Task: estimate the PBE result for a (001) slab of rock-salt hafnium(IV) carbide in Fm-3m (11.6 Å thick film).
Answer: work function φ 4.16 eV
Experiment gives HfC (Fm-3m) a work function of 3.4 eV.

Task: estimate the PBE result for the (010) surface of InSn in C2/m (6.8 Å film).
Answer: work function φ 3.95 eV

Q: What does LDA give for a (111) slab of cubic IrSi2 in Fm-3m (9.8 Å thick film)?
A: The work function φ is 5.26 eV.

Q: What does PBEsol give for a (11-20) slab of trigonal CuCo2Ta in P3m1 (4.0 Å thick film)?
A: The work function φ is 4.08 eV.

Q: What does PBE give for a (0001) slab of trigonal tellurium in P3_121 (4.0 Å thick film)?
A: The work function φ is 4.12 eV.
In experiments on Te (P3121), the work function is 4.7 eV (polycrystal, preferred literature value).

Task: estimate the PBEsol result for a (110) slab of tetragonal NiFe2 in I4/mmm (8.6 Å thick film).
Answer: work function φ 4.56 eV

Task: estimate the rev-vdW-DF2 result for a thin (11-20)-oriented layer of WHfC (thickness ≈ 8 Å, Nb substituted for the outermost Hf).
Answer: work function φ 3.95 eV

Q: What does PBE give for a (0001) slab of hcp elemental magnesium in P6_3/mmc (5.2 Å thick film)?
A: The work function φ is 3.79 eV.
When it is measured, the work function is 3.84 eV (hcp, (0001) face).

Q: What does PBE give for a (010) slab of orthorhombic WSiGe in Pmmn (12.0 Å thick film)?
A: The work function φ is 4.52 eV.

Task: estimate the PBEsol result for a (110) slab of CsCl-type RuTi (6.5 Å thick film).
Answer: work function φ 4.67 eV

Task: estimate the r²SCAN result for the (10-10) surface of Ti3CN2 in P-3m1 (10.5 Å film).
Answer: work function φ 3.91 eV

Task: estimate the PBE result for a (001) slab of monoclinic CuNi2Ru2 in C2/m (5.4 Å thick film).
Answer: work function φ 5.01 eV